DFT results

r²SCAN gives Mn7 Pd1 in Fm-3m (biaxially strained by -2% in the (001) plane) (remark: doubtful: the cells may be in different spin or electronic states, so their differences needn't come from the stated change) a net spin moment of 3.44 Bohr magnetons per atom. GGA-PBEsol gives Al2 Cu4 Sc1 Ti1 in P4/mmm a bulk modulus B of 133 GPa. MACE-MPA-0 (machine-learned potential) gives Al4 Co5 Ge1 in P4/mmm a ΔEf of -0.50 eV/atom. HSE06 gives Bi1 Cd2 O6 Sb1 in R-3 a theoretical band gap of 3.34 eV. PBEsol+SOC gives CaIrCuZn in R3m a D(E) averaged from about 0.2 eV below to about 0.2 eV above EF of 0.432 states/eV per atom. MACE-MPA-0 (machine-learned potential) gives Al5 Co4 Pt1 in P4/mmm a volume per atom of 12.2 Å³ per atom. r²SCAN predicts that Na2SiSO6 in R3 has a volume per atom of 9.7 Å³ per atom. HSE06 gives ordered ZrTiSi0.5Ge0.5 in Imma a theoretical band gap of 0.00 eV. BEEF-vdW gives Cd1 Co3 N1 in Pm-3m a D(E) averaged from about 0.2 eV below to about 0.2 eV above EF of 0.910 states/eV per atom, a spin polarization near the Fermi level of -57.51 % and a largest local magnetic moment (spin contribution) of 1.154 Bohr magnetons. r²SCAN predicts that Ag1 Au1 Be1 Ge1 S4 in I-4 has a harmonic mean of the directional hole effective masses of 0.369 m_0. r²SCAN predicts that ordered Mg0.25Hg0.75Se0.25Te0.75 in R3m (biaxially strained by -1.6% in the (0001) plane) has a cell parameter a of 4.499 angstrom, a lattice constant c of 45.09 angstrom, a ρ_calc of 6.856 g/cc, an average nearest-neighbor distance of 2.749 angstrom, a shortest Hg–neighbor distance in the first coordination shell of 2.663 angstrom and a maximum distance from Hg to its first-shell neighbors of 2.843 angstrom. r²SCAN predicts that Hf2 O8 Si1 Ti1 in I-4m2 has a frequency of the lowest Γ-point optical mode (negative values denote imaginary frequencies) of 109.8 cm-1, a direction-averaged lattice contribution to the thermal conductivity at room temperature of 5.282 W/(m·K), a lattice thermal conductivity perpendicular to the c axis at room temperature of 5.143 W/(m·K), a c-axis lattice thermal conductivity at room temperature of 5.561 W/(m·K) and a mean phonon thermal conductivity κph at room temperature, excluding phonon-isotope scattering of 5.296 W/(m·K). LDA predicts that GaAl2P3 in Imm2 (+1% uniaxial strain along [100]) has a theoretical minimum direct band gap of 1.882 eV. HSE06 gives Ga2 S6 Sr3 in I4/mmm a volume per atom of 23.9 Å³ per atom. rVV10 predicts that ordered Hf3Te0.5Se1.5 in Amm2 has a D(E) averaged from about 0.2 eV below to about 0.2 eV above EF of 0.353 states/eV per atom, a polycrystalline shear modulus in the Voigt-Reuss-Hill approximation of 37.98 GPa, a Hill-averaged Young's modulus of 93.24 GPa and a νH of 0.227. HSE06 gives chalcopyrite MgGeAs2 (at a pressure of 3 GPa) a cell parameter a of 5.892 angstrom, a lattice constant c of 10.88 angstrom, a ρ_calc of 4.338 g/cc, an average nearest-neighbor distance of 2.448 angstrom, a shortest Mg–neighbor distance in the first coordination shell of 2.576 angstrom and a maximum distance from Mg to its first-shell neighbors of 2.576 angstrom. r²SCAN predicts that Ba1 O3 Sn1 in R-3 (remark: without LO-TO splitting) has a highest-frequency Γ mode without LO–TO splitting of 610 cm-1. In the lab, Ba1 O3 Sn1 (cubic perovskite, Pm-3m) shows a highest zone-centre phonon of 723 cm⁻¹ (single crystal, LO3 mode, flux-grown, far-IR spectroscopy). MACE-MPA-0 (machine-learned potential) gives TaNbW2Mo8 in P-1 (+2.4% biaxial strain in the (100) plane) (remark: without LO-TO splitting) a highest-frequency Γ mode without LO–TO splitting of 241 cm-1. HSE06 gives wurtzite BP in P63mc (-0.8% [11-20] uniaxial strain) a theoretical band gap of 1.70 eV. When unstrained BP (F-43m) is measured, the band gap is 2.0 eV (300 K). r2SCAN+rVV10 gives Ag1 Cu1 Zr4 in Cmmm a D(E) averaged from about 0.2 eV below to about 0.2 eV above EF of 0.593 states/eV per atom. SevenNet-0 (machine-learned potential) gives Cu3 Si2 Sr1 in P6/mmm (remark: without LO-TO splitting) a highest-frequency Γ mode without LO–TO splitting of 334 cm-1. MGGAC gives ZrRuAl2 in F-43m (remark: doubtful) a conduction-band effective mass of 0.35 m_0. r²SCAN predicts that Ge1 Nb1 Ta1 in Fmmm (in the TaNbSi lattice) (remark: without LO-TO splitting) has a highest-frequency Γ mode without LO–TO splitting of 335 cm-1. BEEF-vdW predicts that C1 Si1 Y3 in Pm-3m has a D(E) averaged from about 0.2 eV below to about 0.2 eV above EF of 0.436 states/eV per atom.